Computed values

compound, symmetry, system, method, remark, computed lowest direct bandgap [eV], observed
W3Se5S, -, "2D slab, in-plane strain: +2%, biaxial", GFN1-xTB (tight binding), -, 1.776, -
GeSe, -, "sheet, -2% biaxial strain in its plane", DFT (PBEsol), "doubtful: the k-points may have missed a band edge, or a crossing of bands", 0.840, -
Zn4S3Se, P3m1, -, DFT (PBEsol), -, 1.556, -
InS, -, 2D slab, HSE06@PBE, -, 2.496, -
SnGe2SiO8, Pmmm, +1.5% biaxial strain in the (001) plane, mBJ, -, 2.674, -
Si2N2O, Cmc21, uniaxial strain ε = +1% along [100], GW (G₀W₀@PBE), -, 6.895, -
monoclinic GaAlO3, -, -, DFT (PBEsol), -, 3.528, "GaAlO3 (alloy, R-3c): band gap 6.45 eV (film, XPS energy-loss onset)"
alpha-PbO, P4/nmm, -, HSE06@PBE, -, 3.293, "smallest direct gap 2.84 eV (300 K, optical absorption)"
In3GaS6, R3, +0.75% uniaxial strain along [11-20], HSE06@PBE, -, 1.174, -
WMoSeTe3, P3m1, -1.5% isotropic strain within the (0001) plane, HSE06@PBE, -, 1.434, -
rutile MgF2, P42/mnm, -2.4% isotropic strain within the (001) plane, HSE06@PBE, -, 9.504, unstrained MgF2 (P42/mnm): band gap 12.4 eV (reflectance)
SnGeSi2O8, P1, +2.4% biaxial strain in the (001) plane, DFT (PBE), -, 3.264, -
ZrTi3O8, Cm, +1% isotropic strain within the (010) plane, DFT (PBEsol), -, 2.666, -
GaAlPAs, P3m1, +0.5% isotropic strain within the (0001) plane, DFT (PBEsol), -, 1.085, -
AlInSiGeO7, P1, -, r2SCAN meta-GGA, -, 3.849, -
wurtzite SiGe, P63mc, -, GW (G₀W₀@PBE), -, 0.971, -
wurtzite ZnS, P63mc, -, HSE06@PBE, -, 3.229, "band gap 3.91 eV (2H, 2 K, gap at Gamma)"
W4Se3Te5, Pm, -, HSE06@PBE, -, 1.261, -
1T-SnSSe, -, "under biaxial strain of +1% in the (0001) plane, other dimensions fixed", PBE0, -, 2.402, -
Cd4SSeTe2, Pm, at 2 GPa, DFT (PBEsol), doubtful: the gap is so narrow that the bands may be crossed or inverted, 0.113, -
BaSrHf2O6, P4/mmm, -1.5% isotropic strain within the (001) plane, HSE06@PBE, -, 5.671, -
Y2InGaS6, P-6m2, 3 GPa, r2SCAN meta-GGA, -, 0.866, -
rutile TiO2, P42/mnm, +2% uniaxial strain along [001], HSEsol, -, 3.245, "unstrained TiO2 (rutile, P42/mnm): smallest direct gap 3.2 eV"
Al4GaN5, R3m, -0.8% isotropic strain within the (0001) plane, r2SCAN meta-GGA, -, 3.789, -